First-principles data

crystal & space group & system & functional & remark & result & experimental value \\
\hline
triclinic BaZrNbSe$_{5}$ & P-1 & - & r²SCAN & - & computed band-gap energy 0.16 eV & - \\
tetragonal CaPb$_{2}$SnTe$_{4}$ & P4/mmm & - & r2SCAN+rVV10 & - & enthalpy of formation -0.79 eV/atom & - \\
trigonal Si$_{16}$C$_{16}$HCl & P3m1 & - & r²SCAN & - & computed direct band gap 1.81 eV & - \\
orthorhombic Ni$_{2}$Ir$_{2}$S$_{5}$ & Pbcn & - & r2SCAN+rVV10 & - & enthalpy of formation -0.42 eV/atom & - \\
tetragonal Ca$_{7}$La$_{2}$Y$_{2}$O$_{9}$ & I4/mmm & - & r²SCAN & - & density 4.56 g cm⁻³; signed distance to the hull of all other phases (positive above) 45 meV/atom; atomisation energy per atom 5.67 eV/atom; D(E$_{F}$) 0.15 per eV per atom & - \\
orthorhombic Pb$_{2}$ZrO$_{5}$ & P2$_{1}$2$_{1}$2$_{1}$ & - & r2SCAN+rVV10 & - & mean atomic volume 14.2 Å^3/atom & - \\
orthorhombic Li$_{7}$SbS$_{2}$(110) & Imm2 & - & r2SCAN+rVV10 & - & E$_{surf}$ 0.45 J m⁻² & - \\
Ba2GeO3 & R-3m & - & r²SCAN & - & enthalpy of formation -2.28 eV/atom & - \\
rhombohedral PtWSe$_{3}$ & R-3m & - & r2SCAN+rVV10 & - & magnetic moment 0.00 μB/atom & - \\
trigonal Co$_{15}$Ni$_{2}$Pd & P-31m & - & r²SCAN & - & mean atomic volume 11.0 Å^3/atom & - \\
orthorhombic TeS$_{2}$ & P2$_{1}$2$_{1}$2 & light: 520, lifetime: 1, gap: HSE06, bands: semilocal, shift: 0.22 & HSE06, with r2SCAN's spin-orbit correction and a shift set by hand & with an input set by hand & computed bandgap of the PV cell absorber 1.88 eV & - \\
orthorhombic CuFeSc$_{2}$O$_{6}$ & Pmmn & - & r2SCAN+U & - & mean atomic volume 11.0 Å^3/atom & - \\
hexagonal Zr$_{2}$AlN & P6$_{3}$/mmc & - & HSE & - & mean atomic volume 16.2 Å^3/atom & - \\
monoclinic SrYAlTiO$_{6}$ & P2$_{1}$ & - & r²SCAN & - & mean atomic volume 11.1 Å^3/atom & - \\
tetragonal In$_{2}$S$_{3}$ & I4$_{1}$/amd & - & r2SCANh & - & mean atomic volume 23.9 Å^3/atom & volume 23.49 Å³/atom (293 K, diffraction) \\
Mn3Fe & P4/mmm & (111) surface & r²SCAN & - & E$_{surf}$ 1.94 J m⁻² & - \\